Within r2SCAN+U, lithium manganese(III) oxide (#88) is found to have a compression modulus of 112 GPa.
Within DFT-r2SCAN, BaCaPd2O5 (#63) is found to have a net spin moment of 0.00 Bohr magnetons per atom.
MnCoGe2 (#11) was studied in DFT-r2SCAN, where its mean atomic volume equals 15.6 Å3/atom.
When Ba2YGaTe5 (Cmc21) is measured, the band gap is 1.08 eV (powder, diffuse reflectance). Within DFT-r2SCAN, Ba2YGaTe5 (#36) is found to have a theoretical minimum direct energy gap of 0.78 eV.
Sc2NbO5 (#2) was studied in DFT-r2SCAN, where its mean atomic volume equals 11.9 Å3/atom.
Within DFT-r2SCAN, LiSc2TaN4 (#11) is found to have a theoretical density of 6.30 g cm⁻³ and an E_coh per atom of 6.30 eV atom⁻¹.
Within r2SCAN+rVV10, Au4PCl (C2/m) is found to have a net spin moment of 0.00 Bohr magnetons per atom.
Sc5Pt2Bi (#15) was studied in the RPA on formation and cohesion (on r2SCAN's orbitals), where its atomisation energy per atom within the random phase approximation (RPA) equals 5.08 eV atom⁻¹ and its random-phase-approximation (RPA) formation energy equals -0.91 eV atom⁻¹.
FeSc2TaS6 (#156) was studied in r2SCAN+rVV10, where its mean atomic volume equals 20.2 Å3/atom.
MgSnN2 (R-3m) was studied in r2SCAN+rVV10, where its mean atomic volume equals 11.1 Å3/atom.
Within DFT-r2SCAN, the (101) face of Fe2AlGe (#139) is found to have a surface formation energy of 1.27 J/m².
Within r2SCAN+U, ZnCoO2 (#122) is found to have a shear modulus of 39 GPa and a Young's modulus E of 108 GPa.
Within DFT-r2SCAN, V5Mn2Zn3 (#51) (spin-restricted) is found to have a heat of formation of -0.05 eV atom⁻¹.
Within r2SCAN+rVV10, BiHg3Se3SBr (#186) is found to have a net spin moment of 0.00 Bohr magnetons per atom.
Mg2Si2Te5S (P2) was studied in r2SCAN+rVV10, where its heat of formation equals -0.43 eV atom⁻¹.
YThFe4B4 (#123) was studied in DFT-r2SCAN (remark: the magnetic order is undecided), where its largest atomic magnetic moment equals 1.64 Bohr magnetons, its saturation magnetization equals 0.00 T, its magnitude of the spin polarisation P at the Fermi energy equals 0.00 % and its energy by which FM order is favored over the best competing order equals -4 meV per magnetic atom.
Within DFT-r2SCAN, LiMgSc5V2N8 (#10) is found to have a net spin moment of 0.00 Bohr magnetons per atom.
MnCo2CuInSi (#160) was studied in DFT-r2SCAN, where its largest atomic magnetic moment equals 3.24 Bohr magnetons, its saturation magnetization equals 0.00 T, its magnitude of the spin polarisation P at the Fermi energy equals 0.00 % and its energy by which FM order is favored over the best competing order equals -9 meV per magnetic atom.
Within r2SCANh, Cs9In5Si7O26 (#1) is found to have a theoretical minimum direct energy gap of 1.84 eV, a theoretical density of 4.99 g cm⁻³ and an E_hull (compound itself excluded from the hull) of 98 meV/atom.
Within DFT-r2SCAN, Ag2HfTiO5 (#1) is found to have a mean atomic volume of 13.5 Å3/atom.
Within r2SCAN+DMFT at 600 K with a fixed double counting, Mg2HfRh3 (#164) is found to have a relative DMFT spectral weight of the magnetic ions at the poorer gap edge (taken as 0 for no gap or a gap set by a wide band) of 0.00 %.
Within r2SCAN+U, Cu2Ni2O5 (#15) is found to have a theoretical minimum direct energy gap of 0.33 eV.
Zn2AuInO4 (#160) (temperature: 300, doping: 20) was studied in scattering in proportion to the density of states in r2SCAN with spin-orbit coupling, where its thermopower at room temperature for electron doping of 10²⁰ cm⁻³ in the DOS scattering model equals -22 μV K⁻¹ and its thermopower at p = 10²⁰ cm⁻³ and T = 300 K with a scattering rate proportional to the density of states equals 67 μV K⁻¹.
LaTh2Os2Ga2 (#71) was studied in DFT-r2SCAN, where its mean atomic volume equals 23.3 Å3/atom.